Simulation summary

Task: estimate the r²SCAN result for AlB2-type ZrB2 (space group P6/mmm, #191) (+1% (10-10) biaxial strain, out-of-plane dimension fixed).
Answer: electron-phonon coupling strength λ 0.131 and mean free path of electrons at 300 K 43.93 nm

Q: What does GGA-PBEsol give for C15 ZrZn2 (space group Fd-3m) (-3% uniaxial strain along [001], other dimensions held) (remark: doubtful: the k-mesh, or the interpolation on it, may be too coarse)?
A: The electron-phonon coupling strength λ is 0.735.

In the lab, TaC (Fm-3m) shows an electron–phonon coupling constant of 0.65 (rock salt, powder, by McMillan's formula, specific heat and Tc with McMillan formula).
Q: What does GGA-PBEsol give for rock-salt TaC (space group Fm-3m, #225)?
A: The electron-phonon coupling strength λ is 0.760 and the mean free path of electrons at 300 K is 4.750 nm.

Task: estimate the GGA-PBEsol result for beta-LiAl (space group Fd-3m, #227) (at 10 GPa).
Answer: electron-phonon coupling strength λ 0.231 and mean free path of electrons at 300 K 15.04 nm

Q: What does r²SCAN give for bcc Rb (at 4.5 GPa)?
A: The electron-phonon coupling strength λ is 0.143 and the mean free path of electrons at 300 K is 21.69 nm.

Measurements on unstrained Os (P63/mmc) find an electron–phonon coupling constant of 0.39 (by McMillan's formula, from Tc and Debye temperature, mu* = 0.13).
Task: estimate the GGA-PBEsol result for Os (space group P63/mmc, #194) (strained +1.5% in shear between [0001] and [1-100]).
Answer: electron-phonon coupling strength λ 0.413 and mean free path of electrons at 300 K 8.617 nm

Q: What does GGA-PBEsol give for ZrMo (space group Pm-3m, #221) (lattice parameters set to TiMo values)?
A: The electron-phonon coupling strength λ is 1.350 and the mean free path of electrons at 300 K is 3.242 nm.

In the lab, Hf (P63/mmc) shows an electron–phonon coupling constant of 0.34 (by McMillan's formula).
Task: estimate the r²SCAN result for fcc Hf.
Answer: electron-phonon coupling strength λ 0.984 and mean free path of electrons at 300 K 2.605 nm

When unstrained MoC (phase not stated) is measured, the electron–phonon coupling constant is 0.67.
Q: What does GGA-PBEsol give for WC-type MoC (uniaxially strained by +1.5% along [11-20])?
A: The electron-phonon coupling strength λ is 0.177 and the mean free path of electrons at 300 K is 22.53 nm.

In the lab, V (Im-3m) shows an electron–phonon coupling constant of 0.6 (empirical, from tunnelling, Tc and specific heat).
Q: What does r²SCAN give for bcc V (remark: doubtful)?
A: The electron-phonon coupling strength λ is 2.124 and the mean free path of electrons at 300 K is 1.258 nm.

Task: estimate the r²SCAN result for Sc3AlN (space group Pm-3m).
Answer: electron-phonon coupling strength λ 0.190 and mean free path of electrons at 300 K 8.716 nm

When unstrained In (I4/mmm) is measured, the electron–phonon coupling constant is 0.8 (recommended thermodynamic lambda).
Q: What does GGA-PBEsol give for body-centered tetragonal In (strained +1.5% in shear between [001] and [100])?
A: The electron-phonon coupling strength λ is 0.914 and the mean free path of electrons at 300 K is 9.599 nm.

Task: estimate the GGA-PBEsol result for CsCl-type RuSi.
Answer: electron-phonon coupling strength λ 0.152 and mean free path of electrons at 300 K 42.47 nm

Q: What does GGA-PBEsol give for Cr3Si-type Mo3Al (lattice parameters set to Mo3Ga values)?
A: The electron-phonon coupling strength λ is 0.290 and the mean free path of electrons at 300 K is 8.170 nm.

Experimentally, ZrN (Fm-3m) has an electron–phonon coupling constant of 0.627 (by McMillan's formula from the critical temperature).
Task: estimate the r²SCAN result for rock-salt ZrN (space group Fm-3m).
Answer: electron-phonon coupling strength λ 0.850 and mean free path of electrons at 300 K 4.753 nm

Q: What does GGA-PBEsol give for B2 MgAu?
A: The electron-phonon coupling strength λ is 0.370 and the mean free path of electrons at 300 K is 16.50 nm.

Task: estimate the r²SCAN result for β-WB (space group Cmcm, #63).
Answer: electron-phonon coupling strength λ 0.674 and mean free path of electrons at 300 K 6.197 nm

Task: estimate the GGA-PBEsol result for delta-HfN.
Answer: electron-phonon coupling strength λ 0.724 and mean free path of electrons at 300 K 6.034 nm

Task: estimate the GGA-PBEsol result for rock-salt ZrC (space group Fm-3m) (+1.12% shear strain between [110] and [001]).
Answer: electron-phonon coupling strength λ 0.173 and mean free path of electrons at 300 K 22.01 nm

As measured, Ta (Im-3m) has an electron–phonon coupling constant of 0.69 (empirical, from tunnelling or Tc measurements).
Q: What does GGA-PBEsol give for α-Ta?
A: The electron-phonon coupling strength λ is 0.940 and the mean free path of electrons at 300 K is 3.723 nm.

Task: estimate the r²SCAN result for rock-salt ZrB (space group Fm-3m).
Answer: electron-phonon coupling strength λ 0.510 and mean free path of electrons at 300 K 6.906 nm

Task: estimate the GGA-PBEsol result for purple plague (AuAl2) (space group Fm-3m, #225) (at 7.5 GPa).
Answer: electron-phonon coupling strength λ 0.311 and mean free path of electrons at 300 K 20.01 nm

Q: What does GGA-PBEsol give for B2 ScAg (space group Pm-3m, #221)?
A: The electron-phonon coupling strength λ is 0.385 and the mean free path of electrons at 300 K is 4.933 nm.

In experiments on AuGa2 (Fm-3m), the electron–phonon coupling constant is 0.442 (fluorite, single crystal, by McMillan's formula, from measured Tc, assuming mu* = 0.1).
Q: What does GGA-PBEsol give for fluorite-type AuGa2?
A: The electron-phonon coupling strength λ is 0.520 and the mean free path of electrons at 300 K is 11.35 nm.

Q: What does r²SCAN give for tr3-CaSi2 (uniaxially strained by +2.4% along [1-100]) (remark: doubtful)?
A: The electron-phonon coupling strength λ is 0.148 and the mean free path of electrons at 300 K is 16.67 nm.

Task: estimate the GGA-PBEsol result for AlB2-type HfB2 (space group P6/mmm, #191) (strained +4.5% in shear between [1-100] and [11-20]).
Answer: electron-phonon coupling strength λ 0.125 and mean free path of electrons at 300 K 47.51 nm

Q: What does r²SCAN give for CsCl-type MgSc?
A: The electron-phonon coupling strength λ is 0.314 and the mean free path of electrons at 300 K is 5.414 nm.

Measurements on unstrained Pt (Fm-3m) find an electron–phonon coupling constant of 0.6 (empirical, from tunnelling, Tc and specific heat).
Q: What does GGA-PBEsol give for Pt (space group Fm-3m, #225) (uniaxially strained by -0.8% along [110])?
A: The electron-phonon coupling strength λ is 0.546 and the mean free path of electrons at 300 K is 5.897 nm.

Q: What does GGA-PBEsol give for fluorite-type LuH2 (space group Fm-3m) (at 8 GPa)?
A: The electron-phonon coupling strength λ is 0.257 and the mean free path of electrons at 300 K is 12.71 nm.

Q: What does GGA-PBEsol give for LuLi (space group Pm-3m) (on the lattice of LuAu)?
A: The electron-phonon coupling strength λ is 0.387 and the mean free path of electrons at 300 K is 3.902 nm.

Task: estimate the r²SCAN result for NbMo (space group Pm-3m) (1 + 1 superlattice).
Answer: electron-phonon coupling strength λ 0.288 and mean free path of electrons at 300 K 15.43 nm

Task: estimate the GGA-PBEsol result for fcc VH2.
Answer: electron-phonon coupling strength λ 0.307 and mean free path of electrons at 300 K 6.005 nm